formula & space group & experiment & functional & remark & result \\
\hline
Tc$_2$AgRbO$_8$ & C2/m, #12 & - & r²SCAN & - & mean Bader basin volume V$_{Bader}$ of Rb 26.5 Å^3; mean Bader basin volume V$_{Bader}$ of Ag 18.4 Å^3; mean Bader basin volume V$_{Bader}$ of Tc 10.9 Å^3; mean Bader basin volume V$_{Bader}$ of O 16.8 Å^3 \\
WFe3Pt12 & P4/mmm & - & r²SCAN & - & shortest Fe–Pt bond length 2.68 Å; closest Pt–Pt contact distance 2.75 Å; shortest W–Pt bond length 2.75 Å \\
PdIrTeO6 & P-31c & - & r²SCAN & - & 5p-projected electron count per Te site in the occupied bands 1.3; tellurium 5p band centre (filled states only, Fermi level at zero) -7.20 eV; 2p-projected electron count per O site in the occupied bands 4.9; oxygen 2p band centre (filled states only, Fermi level at zero) -4.65 eV \\
B2Ba2CuO6 & C2/m & - & r²SCAN & - & bulk modulus K 73 GPa \\
InZn$_3$Pt$_4$Ca$_2$ & P-4m2, #115 & - & r²SCAN & - & worst-axis resistivity scaling figure of merit ρ$_0$ × λ 19.8 ×10⁻¹⁶ Ω m² \\
Zn$_4$CuPt$_5$ & P4/mmm, #123 & - & r²SCAN & - & density of states at the Fermi energy 0.26 per eV per atom \\
Tl3PaSb3S8 & R-3m & - & r2SCAN+rVV10 & - & 5s-projected electron count per Sb site in the occupied bands 1.9; antimony 5s band centre (filled states only, Fermi level at zero) -9.07 eV; 5p-projected electron count per Sb site in the occupied bands 2.2; 3p-projected electron count per S site in the occupied bands 4.5; sulfur 3p band centre (filled states only, Fermi level at zero) -3.85 eV \\
Al$_4$Au$_3$RhY$_2$ & P-4m2, #115 & - & r²SCAN & - & 4d-projected electron count per Y site in the occupied bands 2.0; yttrium 4d band centre (filled states only, Fermi level at zero) -2.41 eV; 4d-projected electron count per Rh site in the occupied bands 8.5; rhodium 4d band centre (filled states only, Fermi level at zero) -2.63 eV; 5d-projected electron count per Au site in the occupied bands 9.5; gold 5d band centre (filled states only, Fermi level at zero) -5.86 eV \\
Al$_7$Ag & Fm-3m, #225 & - & r²SCAN & - & formation energy from the elements 0.03 eV atom⁻¹ \\
NaAtO$_2$F$_2$ & Cmcm, #63 & - & r²SCAN & - & formation energy from the elements -1.54 eV atom⁻¹ \\
BeHgTe2 & Cm & - & r2SCAN+rVV10 & - & mean net atomic charge of Hg from Bader analysis 0.16 e; mean net atomic charge of Be from Bader analysis 1.55 e; mean net atomic charge of Te from Bader analysis -0.85 e \\
Ca$_8$AsP$_3$Br$_4$ & R-3m, #166 & - & r2SCAN + spin-orbit coupling & - & spin-orbit-induced spin splitting in the valence band 0.00 meV; spin-splitting coefficient α$_{VB}$ 0.00 eV Å; energy separation of the spin-split conduction bands 0.00 meV; SOC-induced spin-splitting parameter α (conduction band) 0.00 eV Å \\
Al$_3$MoZr$_2$ & R-3m, #166 & - & r²SCAN & - & bulk modulus K 138 GPa \\
IrRu$_2$W & Ama2, #40 & - & r²SCAN & - & shortest Ru–Ir bond length 2.69 Å; closest Ru–Ru contact distance 2.69 Å; shortest W–Ru bond length 2.69 Å \\
In$_2$Zn$_3$Pd$_4$ & C2/m, #12 & - & r²SCAN & - & bulk modulus K 134 GPa \\
In$_2$CuAsS$_2$ & I-4m2, #119 & - & r²SCAN & - & position of the reflectivity dip 660 nm; reflectance at the local minimum of the reflection spectrum 25 % \\
AgCa$_2$SbO$_6$ & P2$_1$/m, #11 & - & r²SCAN & - & 2p-projected electron count per O site in the occupied bands 5.1; centroid of the occupied O 2p PDOS (E$_{VBM}$ = 0) -1.82 eV \\
AlZrSc & P4/nmm, #129 & - & r²SCAN & - & ħω_p 3.15 eV; rms band velocity at the Fermi level 3.54 ×10⁵ m/s; electrical resistivity times electron MFP 18.9 ×10⁻¹⁶ Ω m²; ω$_p$,min 1.76 eV; largest principal plasma frequency 3.65 eV; ρλ along the most favorable axis 14.1 ×10⁻¹⁶ Ω m² \\
GaFeMnTa & F-43m, #216 & - & r²SCAN & - & density of states at the Fermi energy 0.30 per eV per atom \\
Sb$_3$O$_7$ & Imma, #74 & - & r²SCAN & - & total DOS at the Fermi energy calculated with SOC 0.06 per eV per atom \\
AuV$_8$ & I4/mmm, #139 & - & r²SCAN & - & shear modulus 65.3 GPa; Young modulus 177 GPa; Poisson's ratio ν 0.35; volumetric mass density 8.17 g cm⁻³; bulk modulus B 198 GPa; A^U 0.00 \\
Ru2HfSi & P4/mmm & - & r²SCAN & - & ε$_2$^inter(3 eV) 15; ε$_2$^inter(5 eV) 18 \\
C$_4$H$_7$LiO$_2$ & P2$_1$/c, #14 & - & r2SCAN+rVV10 & - & hole effective mass along the b axis 20 m0; effective hole mass along a direction tilted 4° from the c axis 21 m0 \\
NbZrO$_4$ & C2/m, #12 & - & r²SCAN & - & shear modulus 49.7 GPa; Young modulus 137 GPa; Poisson's ratio ν 0.37; volumetric mass density 4.90 g cm⁻³; bulk modulus B 181 GPa; A^U 2.7 \\
BiO2 & I4/m & BiO2 (C2/c): band gap = 2.0 eV (powder) & HSE06 & - & theoretical band gap in the presence of spin-orbit coupling 0.00 eV \\
Al$_3$MgLa & I-4m2, #119 & - & r²SCAN & - & 5d-projected electron count per La site in the occupied bands 2.3; lanthanum 5d band centre (filled states only, Fermi level at zero) -2.15 eV; 4f-projected electron count per La site in the occupied bands 0.1; lanthanum 4f band centre (filled states only, Fermi level at zero) -1.55 eV; 3p-projected electron count per Al site in the occupied bands 2.4; aluminum 3p band centre (filled states only, Fermi level at zero) -2.86 eV \\
Ho3Co2Ge4 & C2/m & - & r²SCAN & 4f levels left out & theoretical E$_{gap}$ 0.00 eV \\
NpAcLiO$_5$ & C2/c, #15 & - & r²SCAN & - & conduction-band density-of-states effective mass 13 m0; effective conduction band density of states (300 K) 1.1e+21 per cm³; spacing of the two lowest conduction bands in the spin channel of the CBM 0.03 eV; valence-band density-of-states effective mass 37 m0; effective density of states for holes at T = 300 K 5.6e+21 per cm³; valence-band separation E$_{v1}$ − E$_{v2}$ within the VBM spin channel 0.50 eV \\
Zn$_2$Mg$_5$ & C2/c, #15 & - & r²SCAN & elastically unstable & stiffness matrix element C$_{46}$ 12.1 GPa \\
Nb7Zn6 & R-3m & - & r²SCAN & - & R at λ = 450 nm 58 %; R at λ = 550 nm 59 %; R at λ = 633 nm 58 %; R at λ = 650 nm 59 % \\
InPd$_2$Mg$_3$La$_3$ & P-62m, #189 & - & r²SCAN & - & shortest Mg–In bond length 2.92 Å; shortest Mg–Pd bond length 2.94 Å; shortest La–Pd bond length 3.19 Å \\
IrPuSrO$_6$ & P-31c, #163 & - & r²SCAN & - & shortest Ir–O bond length 1.97 Å; shortest Pu–O bond length 2.14 Å; shortest Sr–O bond length 2.53 Å \\